Computed values

Calculations on WOs [P-6m2] with DFT (r2SCAN) yield a V/N of 15 Å3/atom.
Calculations on Zn2AlAsO6 [No. 146] with r2SCAN+rVV10 yield a V/N of 10 Å3/atom.
Calculations on Cr2Ru2O11 [No. 59] with r2SCAN+U+rVV10 yield a V/N of 13 Å3/atom.
With r2SCAN+rVV10, we obtain for GaGeF7 [No. 131] a V/N of 16 Å3/atom.
With r2SCAN+rVV10, we obtain for Y4FeAs4O [No. 107] a V/N of 22 Å3/atom.
Calculations on Ba3Nb2Tc2O12 [No. 224] with hybrid DFT (HSE06) yield a V/N of 14 Å3/atom.
With r2SCAN+U+rVV10, we obtain for AgMnSbO4F2 [P21/c] a V/N of 11 Å3/atom.
Calculations on TbTiVN4 [No. 62] with DFT (r2SCAN) yield a V/N of 11 Å3/atom.
With r2SCAN+U, we obtain for CuOsO3 [C2/m] a V/N of 14 Å3/atom.
In the lab, CrO(OH) (Pmn21) shows a volume of 7.70 Å³/atom (diffraction). With r2SCAN+U, we obtain for chromium(III) oxyhydroxide [No. 31] a V/N of 8 Å3/atom.
With r2SCAN+rVV10, we obtain for ZrSn2O6 [No. 166] a V/N of 12 Å3/atom.
Calculations on TaVO4F2 [No. 1] with DFT (r2SCAN) yield a V/N of 15 Å3/atom.
With DFT (r2SCAN), we obtain for Ti7TaC8 [No. 225] a V/N of 10 Å3/atom.
Calculations on CuCoInO4 [No. 2] with r2SCAN+U yield a V/N of 11 Å3/atom.
Calculations on CuInXeBr4 [No. 143] with r2SCAN+rVV10 yield a V/N of 31 Å3/atom.
Calculations on Ta4Mn [No. 166] with DFT (r2SCAN) yield a V/N of 16 Å3/atom.